DFT-PBEsol run on BaPbTi2O6 (space group P4/mmm) (remark: without LO-TO splitting) finished: highest phonon wavenumber at q = 0 (without LO–TO splitting) = 686 1/cm
SevenNet-l3i5 (machine-learned potential) run on orthorhombic Zr3GeO8 (space group No. 71) (remark: without LO-TO splitting) finished: highest phonon wavenumber at q = 0 (without LO–TO splitting) = 761 1/cm
DFT-PBEsol run on tetragonal SrBaCl4 (space group No. 123) (remark: without LO-TO splitting) finished: highest phonon wavenumber at q = 0 (without LO–TO splitting) = 200 1/cm
MACE-MPA-0 (machine-learned potential) run on rhombohedral ZrMgN2 (space group No. 166) (remark: without LO-TO splitting) finished: highest phonon wavenumber at q = 0 (without LO–TO splitting) = 582 1/cm
EAM (force field) run on tetragonal Pt5CoFe6 (space group No. 123) (remark: without LO-TO splitting) finished: highest phonon wavenumber at q = 0 (without LO–TO splitting) = 258 1/cm
PET-OMat-S (machine-learned potential) run on ZnSnH6 (space group Imma) (remark: without LO-TO splitting) finished: highest phonon wavenumber at q = 0 (without LO–TO splitting) = 1581 1/cm
DFT-PBEsol run on cubic CdTe (remark: without LO-TO splitting) finished: highest phonon wavenumber at q = 0 (without LO–TO splitting) = 143 1/cm; vs measured: highest zone-centre phonon 141 cm⁻¹ (Raman scattering)
DFT (LDA) run on alpha-CsCl (space group Pm-3m), at 1 GPa (remark: without LO-TO splitting) finished: highest phonon wavenumber at q = 0 (without LO–TO splitting) = 124 1/cm; vs measured: CsCl (Pm-3m): highest zone-centre phonon 101 cm⁻¹ (film, far-infrared transmission)
PET-OMat-S (machine-learned potential) run on hexagonal RuNbB (space group No. 189) (remark: without LO-TO splitting) finished: highest phonon wavenumber at q = 0 (without LO–TO splitting) = 554 1/cm
PET-OMAD-S (machine-learned potential) run on monoclinic TlNaSb2S4 (space group No. 12) (remark: without LO-TO splitting) finished: highest phonon wavenumber at q = 0 (without LO–TO splitting) = 255 1/cm
GFN1-xTB (tight binding) run on orthorhombic PbSi2N4 (space group No. 74) (remark: without LO-TO splitting) finished: highest phonon wavenumber at q = 0 (without LO–TO splitting) = 721 1/cm
PET-OMAD-S (machine-learned potential) run on Ga2AlSbAs2 (space group P3m1) (remark: without LO-TO splitting) finished: highest phonon wavenumber at q = 0 (without LO–TO splitting) = 327 1/cm
bond-order (force field) run on wurtzite GaAs, -1.5% uniaxial strain along [11-20] (remark: without LO-TO splitting) finished: highest phonon wavenumber at q = 0 (without LO–TO splitting) = 312 1/cm; vs measured: GaAs (P63mc): highest zone-centre phonon 267 cm⁻¹ (nanostructure, Raman scattering at room temperature)
PET-OMat-S (machine-learned potential) run on orthorhombic Ag4NbZrSc2 (space group No. 25) (remark: without LO-TO splitting) finished: highest phonon wavenumber at q = 0 (without LO–TO splitting) = 201 1/cm
DFT-PBE run on Sr2CP2Cl2 (space group C2/m), -1% biaxial strain in the (001) plane (remark: without LO-TO splitting) finished: highest phonon wavenumber at q = 0 (without LO–TO splitting) = 1281 1/cm
SevenNet-0 (machine-learned potential) run on rhombohedral NbFe2BaO6 (space group No. 146) (remark: without LO-TO splitting) finished: highest phonon wavenumber at q = 0 (without LO–TO splitting) = 672 1/cm